First-principles data

- TaZrHf2N4 (P3m1): r2SCAN+SOC calculated energy band gap 0.0 eV
- MoVTa2C4 (R3m): r2SCAN+SOC calculated energy band gap 0.0 eV
- ZnCdMg2O4 (P-4m2), at 2 GPa: HSE06 calculated energy band gap 3.0 eV
- VFeAg2S4 (Amm2), on the lattice of Ag2FeSnS4: TM calculated energy band gap 0.0 eV
- CaSrRbCsAs2 (Pmm2): evGW@r2SCAN calculated energy band gap 2.2 eV
- Cu2Co (P-3m1): HSE06 calculated energy band gap 0.0 eV
- SnMn3As (P-4m2): HISS calculated energy band gap 0.0 eV
- beta-W: WC calculated energy band gap 0.0 eV [observed: band gap = 0 eV (β, a metal, no gap)]
- AlInMgSe4 (I-4), +1% biaxial strain in the (110) plane: HSE06 calculated energy band gap 2.8 eV
- Zr3Au2Ga (P4/mmm): HSE03+SOC calculated energy band gap 0.0 eV
- AlCu2Sc3 (P4/mmm), on the lattice of Ti3Cu2Al: r2SCAN-L calculated energy band gap 0.0 eV
- NbScO4 (C2/m): HISS calculated energy band gap 5.7 eV [observed: NbScO4 (P2/c): optical gap = 4.8 eV (from a fit with excitons, not a Tauc plot, at room temperature, by diffuse reflectance, on a powder)]
- V2LuLaO8 (I-4m2), +0.5% biaxial strain in the (001) plane: PBEsol calculated energy band gap 3.0 eV
- W8NbMo (P-1), -4.5% biaxial strain in the (001) plane: HSE06 calculated energy band gap 0.0 eV
- TiZrSi2 (Pmn2_1): HSE06 calculated energy band gap 0.0 eV
- LaY2In (P4/mmm): TASK calculated energy band gap 0.0 eV
- Al6Zr2Sc (P6/mmm), on the lattice of ScZr2Ga6: HSE06 calculated energy band gap 0.0 eV
- SrH2PbO2Br2 (Cm): HSE03 calculated energy band gap 4.0 eV
- ScCo2Sn (Fm-3m), at 10 GPa: HSE06 calculated energy band gap 0.0 eV
- Ta2FeCoCu4 (Cmmm): r²SCAN calculated energy band gap 0.0 eV
- Nb2Pt3Zn (P4/mmm): HSE06 calculated energy band gap 0.0 eV
- TaMgGe (P4/nmm): HISS calculated energy band gap 0.0 eV
- InAg8Au2Sb (C2/m), at 10 GPa: HSE06 calculated energy band gap 0.0 eV
- FrK2I2Br (Cm): TM calculated energy band gap 3.7 eV